Computed values

[PBE] Mg2PBr (R3m, No. 160), -2% biaxial strain in the (11-20) plane: c = 20.99 angstrom, D_calc = 2.396 g/cm^3, average nearest-neighbor distance ⟨d_NN⟩ = 2.494 angstrom, distance from magnesium to the closest atom in its first coordination shell = 2.384 angstrom, maximum first-shell bond length around magnesium = 2.482 angstrom, relative change in the (11-20) interplanar spacing = 1.433 %
[r2SCAN] IrSb3 (Im-3), +0.8% uniaxial strain along [111]: length of lattice vector a = 9.339 angstrom, D_calc = 9.092 g/cm^3, average nearest-neighbor distance ⟨d_NN⟩ = 2.636 angstrom, distance from iridium to the closest atom in its first coordination shell = 2.635 angstrom, maximum first-shell bond length around iridium = 2.644 angstrom, mean lateral strain ε_lat = -0.213 %; vs experiment: unstrained IrSb3 (Im-3): a = 9.253 Å; unstrained IrSb3 (skutterudite, Im-3): density 9.35 g/cm³
[r2SCAN] cementite-type Pd3P, -0.8% uniaxial strain along [010]: maximum first-shell bond length around palladium = 2.578 angstrom, mean lateral strain ε_lat = 0.282 %
[PET-MAD-S 1.6 (machine-learned potential)] ordered Ta0.4Nb0.6C (R-3m, No. 166): C44 = 184.4 GPa, ν (Hill average) = 0.273, aggregate compressional wave velocity V_P = 6.263 km s⁻¹, polycrystalline transverse sound velocity = 3.502 km s⁻¹, θ_D from elastic constants = 517.8 K
[PBE] Ta-Ir-Co compound TaIrCo2 (P4/mmm, No. 123): bulk modulus B_0 = 271 GPa
[HSE06@PBE] ordered Ge0.25Si0.75 (P2/m, No. 10) (remark: doubtful: a single step from semilocal orbitals may not be sound here): theoretical smallest valence-to-conduction band gap at the same k-point = 0.911 eV
[PBEsol] Sc5In2N7 (Immm), Immm order with 43% unlike pairs: D_calc = 5.645 g/cm^3, average nearest-neighbor distance ⟨d_NN⟩ = 2.235 angstrom, length of lattice vector a = 3.205 angstrom, b = 4.538 angstrom, c = 22.35 angstrom
[PBEsol] Ga2AsCl (Pmn2_1, No. 31), +2% biaxial strain in the (001) plane, other dimensions held: lowest ω_opt(Γ) (< 0 if imaginary) = 47.00 1/cm
[r2SCAN] MgTe3 (magnesium telluride) (P-42_1m, No. 113): lowest ω_opt(Γ) (< 0 if imaginary) = 31.77 1/cm
[PBEsol] CaCr2O4 (calcium chromium oxide) (Fd-3m, No. 227), no spin: length of lattice vector a = 8.523 angstrom, D_calc = 4.465 g/cm^3, average nearest-neighbor distance ⟨d_NN⟩ = 1.999 angstrom; vs experiment: CaCr2O4 (β, Pnma): density 4.87 g/cm³
[PW91] BaSnZr2O6 (barium tin zirconium oxide) (Pmm2, No. 25): formation energy from the elements = -3.07 eV per atom
[MACE-MPA-0 (machine-learned potential)] PbSi6C4Ge3 (R3m, No. 160) (remark: doubtful: it relaxed to a cell whose proportions differ from the given one's by over 8%): formation energy from the elements = 0.13 eV per atom
[r2SCAN+D3(BJ)] ZnSnO2 (zinc tin oxide) (P4mm, No. 99), at 2 GPa: volume = 15.6 Å³/atom
[HSE06@PBE] ZrPtS4 (P2/m), +4.5% shear strain between [010] and [001] (remark: doubtful: the step to a band edge, which was taken from another method's bands, may not hold here): theoretical VBM–CBM gap = 1.11 eV
[PW91] cubic CsO4Cl (F-43m): theoretical VBM–CBM gap = 5.16 eV
[PBE] NaNbO3 (sodium niobium oxide) (R3m, No. 160): D_calc = 4.275 g/cm^3, average nearest-neighbor distance ⟨d_NN⟩ = 2.024 angstrom, length of lattice vector a = 5.628 angstrom, c = 6.963 angstrom, Na-site bond length averaged over the 12 nearest neighbours = 2.837 angstrom; vs experiment: NaNbO3 (orthorhombic, Pbcm): density 4.55 g/cm³